Computed values

We ran r2SCAN on monoclinic RuLa2BaO7 [P21/c] and found that its ΔE to next VB (same spin) is 0.01 eV.
We ran r2SCAN+rVV10 on monoclinic Np2Tl3RbSe6 [C2/m] and found that its average QTAIM charge of Rb is 0.78 e, its average QTAIM charge of Tl is 0.56 e, its average QTAIM charge of Np is 1.87 e and its average QTAIM charge of Se is -1.03 e.
When tetragonal AlNi9Cr2 [P4/mmm] is calculated with r2SCAN, the bulk modulus is 193 GPa.
When Cu3Se4 [C2/m] is calculated with r2SCAN, the partial DOS of Cu 3d states at EF per eV and Cu atom is 0.36 and the partial DOS of Se 4p states at EF per eV and Se atom is 0.60.
We ran r2SCAN on Ni4IrPd [P4/mmm] and found that its CIE L* is 87, its CIELAB a* (+ red, − green) is 3, its colour coordinate b* is 4 and its C* (CIELAB color) is 6.
When orthorhombic Cd2Tl3I7 [Pbam] is calculated with r2SCAN+rVV10 shifted to the HSE06 gap, the refractive index na at 589 nm is 2.46, the index of refraction for b-polarized light (589 nm) is 2.50 and the RI at 589 nm (along c) is 2.47.
We ran r2SCAN on orthorhombic Al3Cu2IrZr2Hf [Amm2] and found that its average QTAIM charge of Hf is 1.53 e, its average QTAIM charge of Zr is 1.52 e, its average QTAIM charge of Ir is -4.17 e, its average QTAIM charge of Cu is -2.28 e and its average QTAIM charge of Al is 1.38 e.
When monoclinic OsTl3K2O6 [C2/m] is calculated with r2SCAN, the T_Curie is 117 K, the T_ord (mean field) is 237 K, the Curie–Weiss temperature is 237 K and the magnon bandwidth is 229 meV.
When tetragonal In3Hf5 [P4/mmm] is calculated with r2SCAN, the partial DOS of Hf 5d states at EF per eV and Hf atom is 0.95, the partial DOS of In 5s states at EF per eV and In atom is 0.033 and the partial DOS of In 5p states at EF per eV and In atom is 0.34.
When monoclinic YLa2Sr3Te6 [C2/m] is calculated with r2SCAN+rVV10, the average Bader volume of Sr is 20.2 Å^3, the average Bader volume of La is 24.9 Å^3, the average Bader volume of Y is 17.9 Å^3 and the average Bader volume of Te is 46.8 Å^3.
When tetragonal Al4CuBa2Si3 [P-4m2] is calculated with r2SCAN, the calculated band-gap energy is 0.00 eV.
We ran r2SCAN on orthorhombic Sc5As2Te2 [Cmce] and found that its bulk modulus is 71 GPa.
We ran r2SCAN+U on ZnCoIrO6 [P-31c] and found that its E_form is -0.98 eV per atom.
We ran r2SCAN on Y2AgBiO6 [R3] and found that its average Bader volume of Ag is 19.8 Å^3, its average Bader volume of Y is 12.9 Å^3, its average Bader volume of Bi is 13.2 Å^3 and its average Bader volume of O is 14.9 Å^3.
When orthorhombic In4La3 [Cmcm] is calculated with r2SCAN, the absorptive part of the interband relative permittivity at 0.5 eV is 84, the absorptive part of the interband relative permittivity at 0.75 eV is 43, the absorptive part of the interband relative permittivity at 1 eV is 29, the absorptive part of the interband relative permittivity at 1.25 eV is 23, the absorptive part of the interband relative permittivity at 1.5 eV is 21 and the absorptive part of the interband relative permittivity at 2 eV is 20.
We ran r2SCAN on Mg2Pd6BAs [P-1] and found that its As 4p electron count per atom (filled states) is 3.8 and its occupied As 4p band center relative to the Fermi level is -4.52 eV.
Experimentally, C5H9NO6S (P-1) has a volume of 10.08 Å³/atom (295 K, diffraction). We ran r2SCAN+rVV10 on triclinic C5H9NO6S [P-1] and found that its atomic volume is 9.3 Å3/atom.
When cubic Ta4LaO12 [Im-3m] is calculated with r2SCAN, the E_form is -3.07 eV per atom.
When rhombohedral Cu2Ni15La2 [R-3m] is calculated with r2SCAN, the atomic volume is 12.8 Å3/atom.
When Rh5In4Ga [P4/mmm] is calculated with r2SCAN, the Re(ε) at 633 nm is 0.81 and the dielectric loss factor ε″ at 633 nm wavelength is 15.
When monoclinic CrSc2Rb3S6 [C2/m] is calculated with HSE06, the calculated smallest direct gap is 2.81 eV.
We ran r2SCAN on CsY(SeO4)2 [P-3] and found that its E_form is -1.71 eV per atom.
We ran r2SCAN on cubic GaPtMnTi [F-43m] and found that its Re(ε) at 633 nm is 11 and its dielectric loss factor ε″ at 633 nm wavelength is 25.
When monoclinic Sn3Co2 [C2/c] is calculated with r2SCAN, the net spin moment is 0.00 μB/atom.